PBEsol gives Mg6 O4 S1 Se1 (space group P3̄m1, #164) a density of states within about 0.4 eV of the Fermi energy of 0.044 states/eV per atom. PBE predicts that Al1 In5 P1 Sb5 (space group Cm, #8) (+2% uniaxial strain along [100], other dimensions held) has a calculated Eg of 0.00 eV. PBE+D3(BJ) predicts that Al1 Ga1 P1 Sb1 (space group P3m1, #156) (+2% biaxial strain in the (0001) plane) has a strain energy per atom of 7.909 meV atom⁻¹ and an average in-plane stress (σxx + σyy)/2 (tensile > 0) of 2.517 GPa. PW91 gives ordered GaP₀.₂₅As₀.₇₅ (space group P3m1, #156) (at 1.5 GPa) a CBM effective mass of 0.04 m0. Experimentally, GaP0.25As0.75 (alloy, F-43m) has an electron mass of 0.15 m_e (5.7e+18 carriers per cm³, 300 K, n-type, reflectivity and Faraday rotation). AM05 gives Mg2 O6 Si1 Sn1 (space group Cm, #8) a lowest Γ-point phonon frequency excluding acoustic modes (imaginary reported as negative) of 66.04 cm-1. r2SCAN gives Sc3V3Tl2C2 (space group P-4m2) (+1% biaxial strain in the (110) plane) a total magnetic moment per atom of 0.57 μB/atom. EAM (force field) gives Co2Pt3PdNi2 (space group Pmm2) (-3% biaxial strain in the (100) plane) an average volume per atom of 12.5 Å^3/atom. PBE+U predicts that Ca1 Cd1 Fe4 O8 (space group R3m, #160) (on the lattice of CaZnFe4O8) has a total magnetic moment per atom of 0.71 μB/atom. LDA gives eta2-AlCu (space group C2/m) (started as P-1) an average volume per atom of 13.2 Å^3/atom. Experimentally, AlCu (C2/m) has a volume of 14.03 Å³/atom (diffraction). GFN1-xTB (tight binding) predicts that ordered WS₀.₅Se₁.₅ (space group P2/m, #10) (+2% biaxial strain in the (001) plane, other dimensions held) has a calculated Eg of 1.37 eV. HSE06@PBE gives GaAlN2 (space group R3m) a calculated Eg of 3.80 eV. PBEsol gives C1 Ti1 (space group P6₃/mmc, #194) (+2% biaxial strain in the (10-10) plane, other dimensions held) a density of states within about 0.2 eV of the Fermi energy of 0.125 states/eV per atom and an average in-plane stress (σxx + σyy)/2 (tensile > 0) of 9.074 GPa.